Benchmark for SmPd3B (Pm-3m)

### Lattice constant a
| source | value | notes |
|---|---|---|
| GGA-PBEsol | 4.299 Å | calculated |
| expt. | 4.156 Å | diffraction |

### Volume
| source | value | notes |
|---|---|---|
| GGA-PBEsol | 15.89 Å³/atom | calculated |
| r²SCAN | 16.43 Å³/atom | calculated |
| SevenNet-l3i5 (machine-learned potential) | 16.58 Å³/atom | calculated |
| expt. | 14.36 Å³/atom | diffraction |